Task: estimate the HSE06@PBE result for Ga2SbAs (P-4m2) (-1.5% biaxial strain in the (100) plane) (remark: doubtful: the step to a band edge, which was taken from another method's bands, may not hold here).
Answer: calculated VBM–CBM gap 0.74 eV
Measurements on unstrained GaAs0.5Sb0.5 (alloy, F-43m) find a band gap of 0.81 eV.

Task: estimate the DFT (r2SCAN) result for ordered W₀.₅Mo₀.₅O₃ (No. 129) (P4/nmm order with 33% unlike pairs) (remark: doubtful: the gap is so narrow that the bands may be crossed or inverted).
Answer: calculated VBM–CBM gap 0.11 eV

Task: estimate the DFT-PBE result for Ni₃Cu₅ (No. 8) (+2.25% biaxial strain in the (001) plane, other dimensions held).
Answer: calculated VBM–CBM gap 0.00 eV

Q: What does DFT-PBE give for CoNiCuSn (No. 11) (-1.5% uniaxial strain along [001])?
A: The calculated VBM–CBM gap is 0.00 eV.

Task: estimate the HSE06@PBE result for CaCd2P2 (P-3m1).
Answer: calculated VBM–CBM gap 1.69 eV
In the lab, it shows a band gap of 1.58 eV (powder, photoluminescence).

Task: estimate the GW (G0W0 from PBE) result for SnSSe (No. 164).
Answer: calculated VBM–CBM gap 1.24 eV
Measurements on SnSSe (alloy, P-3m1) find a band gap of 1.59 eV (nanostructure, diffuse reflectance).

Q: What does HSE06@PBE give for GeSiN₂O (No. 4) (-2% uniaxial strain along [010])?
A: The calculated VBM–CBM gap is 5.25 eV.

Q: What does DFT-PBE give for ordered W₀.₂₅Mo₀.₇₅O₃ (No. 6) (+1.5% biaxial strain in the (001) plane, other dimensions held)?
A: The calculated VBM–CBM gap is 1.46 eV.